1. B3Sb2As in Imm2, (100) surface, 7.2 Å film: r2SCAN meta-GGA CBM depth below vacuum 4.58 eV
2. rubidium chloride (RbCl) in Pm-3m, no. 221, (110) surface, thickness t = 13.7 Å: PBEsol+D3 CBM depth below vacuum 0.42 eV; vs expt.: RbCl (Fm-3m): electron affinity = 0.5 eV (film, photoelectric yield with synchrotron radiation)
3. HfSnS4, (110)-cut slab, approx. thickness: 8 Å, orientation: {100} (parent cubic basis), substitution: O for outermost S: HSE06@PBE CBM depth below vacuum 4.84 eV
4. NaGeNO (100) in Pca2_1, no. 29, thickness t = 14.0 Å: HSE06@PBE CBM depth below vacuum 2.84 eV
5. InSbSeTe2 in R3m, no. 160, nanosheet, number of layers: 3: HSE06 hybrid DFT (remark: doubtful) CBM depth below vacuum 4.82 eV
6. alpha-quartz silica (0001), thickness t = 9.1 Å: TPSS CBM depth below vacuum 4.34 eV; vs expt.: SiO2 (amorphous): electron affinity = 0.9 eV (298 K)
7. boron phosphide (BP), (110)-cut slab, thickness ≈ 10 Å: GGA-PBEsol CBM depth below vacuum 5.17 eV
8. iron(III) bromide (FeBr3) in R-3, no. 148, nanosheet, 1 ML: GGA-PBE CBM depth below vacuum 6.23 eV
9. indium monotelluride (InTe) in C2/m, no. 12, (010) surface, thickness t = 4.5 Å: PBE+D3(BJ) CBM depth below vacuum 4.30 eV
10. lithium nitride hydride (Li4NH) in I4_1/a, no. 88, (110) surface, thickness t = 8.5 Å: LAK CBM depth below vacuum 1.55 eV
11. In2PAs in P3m1, (11-20) surface, 4.3 Å film: GGA-PBE CBM depth below vacuum 3.53 eV
12. antimony tribromide (SbBr3) in C2/m, no. 12, nanosheet, number of layers: 2: PBEsol+D3(BJ) CBM depth below vacuum 4.34 eV
13. magnesium titanate (MgTiO3) in C2/m, no. 12, (001) surface, thickness t = 19.1 Å: GGA-PBE CBM depth below vacuum 3.73 eV
14. thortveitite-type indium disilicate (110), thickness t = 15.6 Å: GGA-PBEsol CBM depth below vacuum 4.94 eV
15. α-LiGaO2 in R-3m, (11-20) surface, 4.4 Å film: GGA-PBEsol CBM depth below vacuum 3.48 eV
16. CdZnSeTe (11-20) in R3m, no. 160, thickness t = 12.7 Å: DFT-LDA CBM depth below vacuum 4.34 eV
17. InGaAl2N4 (100) in I-4, no. 82, thickness t = 4.6 Å: GGA-PBE CBM depth below vacuum 3.44 eV
18. α-magnesium hydride (001), thickness t = 12.0 Å: GGA-PBE CBM depth below vacuum 2.04 eV
19. alpha-quartz germanium dioxide (0001), thickness t = 9.6 Å: GGA-PBE CBM depth below vacuum 4.93 eV
20. ferroelectric lithium niobate (11-20) in R3c, no. 161, thickness t = 5.2 Å: GGA-PBE CBM depth below vacuum 2.77 eV; vs expt.: LiNbO3 (R3c): electron affinity = 1.5 eV
21. W2MoTe2S2Se2, nanosheet: HSE06@PBE CBM depth below vacuum 3.35 eV
22. GaAl3As3Bi (11-20) in R3m, no. 160, thickness t = 8.3 Å: HSE06 hybrid DFT CBM depth below vacuum 3.80 eV
23. Hf2ZrS3Se3, neutral sulfur antisite on the selenium site (SSe) (next to 1 Hf and 2 Zr) in a sheet, supercell of 27 atoms: HSE06 hybrid DFT CBM depth below vacuum 4.86 eV
24. zinc tungstate (ZnWO4), (001)-cut slab, thickness ≈ 7 Å: GGA-PBEsol CBM depth below vacuum 5.43 eV